DFT results

orthorhombic Al3P2As in Imm2 by GFN1-xTB (tight binding) => G_H 35.40 GPa, E_VRH 90.78 GPa, Voigt-Reuss-Hill Poisson ratio ν_VRH 0.282, calculated Vickers hardness (empirical relation) 5.346 GPa, longitudinal sound velocity v_l (polycrystalline) 6.439 km s⁻¹, shear sound speed (polycrystalline) 3.547 km s⁻¹
cubic mercury telluride in F-43m by DFT-LDA => mean atomic volume 33.9 Å³ per atom [lab value: volume 33.70 Å³/atom (diffraction)]
half-Heusler NiHfSi by DFT-LDA (remark: without LO-TO splitting) => highest phonon wavenumber at q = 0 (without LO–TO splitting) 322 cm-1
tetragonal TaK2F4Cl2 in P4/mmm by DFT (PBE) => mean atomic volume 24.6 Å³ per atom
trigonal MoZrHf2N4 in P3m1, strained +2.4% in shear between [1-100] and [0001] by DFT (PBEsol) => nearest-neighbor distance averaged over all atoms 2.215 Å, minimum first-shell distance around Zr 2.296 Å, longest Zr–neighbour distance in the first coordination sphere 2.363 Å
hexagonal copper indium oxide in P6_3/mmc by GW (G₀W₀@PBE) => calculated lowest direct band-gap energy E_dir 2.139 eV
GaSe, sheet by DFT (PBEsol) => conduction band minimum below the vacuum level 3.66 eV
HfZrTiN3 in P3m1 by SevenNet-l3i5 (machine-learned potential) => formation enthalpy -1.73 eV/atom